Simulation summary

Task: estimate the DFT (PBEsol) result for In₂GaTe₂Se (space group P3m1, No. 156) ((0001)-plane biaxial strain: -3%) (remark: doubtful).
Answer: energy relative to the unstrained cell 9.518 meV/atom

Q: What does SevenNet-0 (machine-learned potential) give for Mg2Zn3O5 (space group Cm) (-0.5% biaxial strain in the (001) plane)?
A: The volume is 12.3 Å³/atom.

Task: estimate the HSE06 hybrid DFT result for a sheet of Zr3SnS8.
Answer: electron affinity 6.30 eV

Task: estimate the r2SCAN meta-GGA result for Ba₃Hf₂SnO₉ (space group P4/mmm, No. 123).
Answer: hole mass (harmonic mean over directions) 1.346 m_e

Q: What does GW (G0W0 from PBE) give for MoSSe (space group P3̄m1, No. 164) (-4.5% biaxial strain in (0001), no Poisson relaxation) (remark: doubtful)?
A: The calculated band gap is 1.07 eV.
Measurements on MoSSe (P3m1) find a band gap of 1.96 eV (film, 1 layer, 13 K, scanning tunnelling spectroscopy).

Q: What does DFT (PBE) give for BaInBi (space group I4₁md, No. 109)?
A: The density of states within about 0.2 eV of the Fermi level is 0.490 states/eV per atom.

Task: estimate the PBE+D3(BJ) result for MoReTe₄ (space group Cm, No. 8).
Answer: shortest distance from Re to its first shell of neighbours 2.650 Å and longest distance from Re to its first shell of neighbours 3.391 Å

Task: estimate the DFT (PBEsol) result for Sr₂ZnTeO₆ (space group C2/m, No. 12) ((001)-plane biaxial strain: +0.75%).
Answer: mean electron mass 0.38 m_e